Calculated properties

## Mn4NCl5 [C2/m]
r2SCAN+U+rVV10 results
largest atom-resolved magnetic moment: 4.26 Bohr magnetons
saturation magnetic polarisation Js: 0.00 T
energy of the lowest non-ferromagnetic order relative to the ferromagnetic state: -118 meV per magnetic atom

## HfBeRb2O4 [I-4]
r2SCAN+rVV10 results
total magnetic moment per atom: 0.00 Bohr magnetons per atom

## Zn2Mn3O8 [R-3m]
DFT-PBE results
volume per atom: 10.7 Å3/atom

## V2FeSi6 [C222]
DFT-PBE results
volume per atom: 12.3 Å3/atom

## NiMn2F6 [C2/m]
r2SCAN+U results
formation energy: -2.71 eV/atom

## Mn2SrO4 [P-1]
r2SCAN+U+rVV10 results
computed band gap Eg: 2.45 eV

## Ca2La3Fe3O12 [P1]
DFT (r2SCAN) results
formation energy: -2.75 eV/atom

## LiF [Pm-3n]
hybrid DFT (HSE06) results
volume per atom: 12.3 Å3/atom
measured: LiF (Fm-3m): volume 8.17 Å³/atom (diffraction)

## LiFeO(SO4) [Pnma]
r2SCAN+U results
largest atom-resolved magnetic moment: 3.81 Bohr magnetons
saturation magnetic polarisation Js: 0.00 T
energy of the lowest non-ferromagnetic order relative to the ferromagnetic state: -144 meV per magnetic atom

## OsZrP [P-62m], compare: mixture
RPBE results
RPBE equilibrium volume: 15.70 Å3/atom
ΔEf (RPBE): -0.896 eV/atom

## VTiF6 [P312]
r2SCAN+U results
volume per atom: 12.3 Å3/atom

## Li2PdC2O6 [P-1]
hybrid DFT (HSE06) results
volume per atom: 11.5 Å3/atom

## AgSe2O5 [I-4]
PBE+D3 results
total magnetic moment per atom: 0.00 Bohr magnetons per atom

## CrMnLiS4 [Imma]
DFT-PBE results
formation energy: -0.81 eV/atom

## Ti2NbPt [Ama2]
DFT (r2SCAN) results
volume per atom: 16.3 Å3/atom

## CdHg2F6 [P-62m]
r2SCAN+rVV10 results
total magnetic moment per atom: 0.00 Bohr magnetons per atom

## AlAgTi2 [I4/mmm]
DFT-PBEsol results
ωln: 17.6 meV
intrinsic London penetration depth: 50 nm
clean-limit coherence length: 114 nm
Fermi-surface variation of the superconducting energy gap Δ: 57 %
λep⟨(ħω)²⟩: 264 meV²

## Ni5CuGa2 [R-3m]
DFT (r2SCAN) results
mass density: 9.20 g/cm^3
decomposition energy ΔEd (compound minus competing phases): 34 meV/atom
atomisation energy per atom: 4.34 eV/atom
DOS(EF): 0.66 per eV per atom

## CrMn4LiO8 [Cm]
r2SCAN+U results
largest atom-resolved magnetic moment: 3.98 Bohr magnetons
saturation magnetic polarisation Js: 0.71 T
energy of the lowest non-ferromagnetic order relative to the ferromagnetic state: -8 meV per magnetic atom

## Cs2PbI2Cl2 [I4/mmm]
DFT-PBE results
volume per atom: 46.2 Å3/atom

## Ta3Ba2KO10 [Amm2]
hybrid DFT (HSE06) results
computed band gap Eg: 3.56 eV
measured: Ta3Ba2KO10 (phase not stated): band gap 3.5 eV (powder)

## Fe2NBr3 [Immm]
r2SCAN+U+rVV10 results
mass density: 4.10 g/cm^3

## FeCeSi3 [I4mm]
DFT (r2SCAN) results
volume per atom: 16.1 Å3/atom

## Cs2AgLaCl6 [Fm-3m]
hybrid DFT (HSE06) results
computed direct band gap: 5.47 eV

## Ag2BaO4 [I41/a]
DFT (r2SCAN) results
formation energy: -1.07 eV/atom

## CsAg2VTe4 [Pma2]
DFT-PBE results
mass density: 4.66 g/cm^3
decomposition energy ΔEd (compound minus competing phases): 0 meV/atom
atomisation energy per atom: 3.01 eV/atom

## Rb3La2H6 [P-3m1]
DFT-PBE results
mass density: 3.33 g/cm^3
decomposition energy ΔEd (compound minus competing phases): 130 meV/atom
atomisation energy per atom: 2.50 eV/atom
DOS(EF): 0.28 per eV per atom

## PbYNa [P63/mmc]
hybrid DFT (HSE06) results
computed band gap Eg: 0.00 eV

## Mn2Sb6Se11 [P-3m1]
r2SCAN+rVV10 results
computed band gap Eg: 0.14 eV

## Ir3Os2Y [P6/mmm]
DFT (r2SCAN) results
total magnetic moment per atom: 0.48 Bohr magnetons per atom

## Mg5O4F2 [P-3m1]
vdW-DF3-opt2 results
total magnetic moment per atom: 0.00 Bohr magnetons per atom

## RhPSe [Pmn21]
DFT (r2SCAN) results
formation energy: -0.71 eV/atom